Simulation summary

[GFN1-xTB (tight binding)] PdPt7 [Fm-3m]: c11 = 191.1 GPa, c12 = 181.2 GPa, c44 = -7.38 GPa
[r²SCAN+SOC] Ga4TaZr [P6/mmm]: volume per atom = 16.7 Å³/atom
[DFT-HSE06] ordered Ga0.8Al0.2As0.4Sb0.6 [Imm2]: lattice parameter along the a axis = 4.215 Å, lattice parameter b = 21.03 Å, c-axis length = 5.953 Å, D_calc = 5.166 g cm⁻³, average nearest-neighbour interatomic distance = 2.526 Å, minimum distance from As to its nearest neighbors = 2.465 Å
[SCAN+rVV10] TiCu2Se2Te [Imm2], +1.5% biaxial strain parallel to (001): effective mass of electrons = 1.21 m₀
[DFT-PBEsol] ordered Hf0.5Zr0.5TiCrRu [P-4m2]: softest optical mode frequency at q = 0 (negative if unstable) = 107.0 cm-1
[EAM (force field)] Co3PdNi4 [C2/m] (remark: without LO-TO splitting): top zone-centre optical mode = 298 cm-1
[N12] ordered ZnPbAs1.5P0.5 [C2]: heat of formation = 0.05 eV per atom
[WC] MgZnS2 [P-4m2], -0.75% biaxial strain in the (001) plane: calculated band gap = 2.53 eV
[r²SCAN+rVV10] PdIr5 [P4/mmm]: electronic DOS in a window of about ±0.2 eV centered on the Fermi energy = 1.036 states/eV per atom
[DFT (LDA)] Cu2Ag2Pt3 [C2/m]: electronic DOS in a window of about ±0.2 eV centered on the Fermi energy = 0.597 states/eV per atom
[DFT-PBEsol] Pt3SSe3Te2 [Cm]: minimum distance from S to its nearest neighbors = 2.382 Å, longest S bond length in the first coordination shell = 2.432 Å
[DFT-HSE06] B20 iron monosilicide: Poisson's ratio (Voigt–Reuss–Hill average) = 0.209, isotropic aggregate V_P = 8.736 km s⁻¹, polycrystalline transverse sound velocity = 5.296 km s⁻¹, Debye temperature derived from elastic moduli = 795.3 K; vs experiment: Debye temperature = 690 K (from elastic constants, ultrasonic elastic constants)
[DFT-PBEsol] WPdTe3Se [P3m1]: volume per atom = 23.6 Å³/atom
[WC] Ag2Se [Pn-3m]: calculated direct band gap = 1.390 eV; vs experiment: Ag2Se (P212121): band gap = 0.2 eV (polycrystal)
[DFT-PBEsol] Mg5HgSe4Te2 [P3m1]: arithmetic mean of the Voigt and Reuss shear moduli = 13.07 GPa, Hill Young's modulus E_H = 35.65 GPa, c11 = 62.72 GPa, c12 = 36.98 GPa, c13 = 32.00 GPa
[DFT-r2SCAN] Ga2AuAgLa [P4/nmm]: heat of formation = -0.57 eV per atom